Task: estimate the HSE06 hybrid DFT result for LaIr2 in Fd-3m.
Answer: V/N 18.8 Å^3/atom
In the lab, it shows a volume of 18.92 Å³/atom (diffraction).

Task: estimate the HSEsol result for Ti2AlN MAX phase.
Answer: isotropic shear modulus 141 GPa, isotropic Young's modulus 337 GPa, isotropic transverse contraction ratio 0.194, c11 376 GPa, c12 79.8 GPa and c13 102 GPa
As measured, it has a shear modulus of 120 GPa (speed of sound), a Young's modulus of 277 GPa (211 MAX phase) and a Poisson's ratio of 0.18 (MAX phase, hexagonal).

Q: What does optB88-vdW give for tetrahedrite Cu12Sb4S13?
A: The V/N is 19.4 Å^3/atom.
Experimentally, Cu12Sb4S13 (I-43m) has a volume of 19.00 Å³/atom (295 K, diffraction).

Task: estimate the DFT (PBE) result for cubic europium(II) fluoride.
Answer: net spin moment 2.33 μB per atom

Task: estimate the B3LYP result for Bi2O2Se in I4/mmm.
Answer: high-frequency dielectric constant ε∞ 10.3
As measured, Bi2O2Se (I4/mmm) has an electronic permittivity of 13.3 (single crystal, in the basal plane, infrared reflectivity fit).

Q: What does G₀W₀@HSE06 give for Ga4SnS7 in Pc (on the r2SCAN structure)?
A: The calculated electronic band gap is 3.97 eV.
Measurements on it find a band gap of 3.1 eV.

Task: estimate the DFT (PBEsol) result for CsCu2I3 in Cmcm.
Answer: formation energy from the elements -0.61 eV atom⁻¹

Task: estimate the HSEsol result for EuCdGeS4 in Ama2.
Answer: calculated electronic band gap 2.05 eV
In experiments on it, the band gap is 2.5 eV (orthorhombic).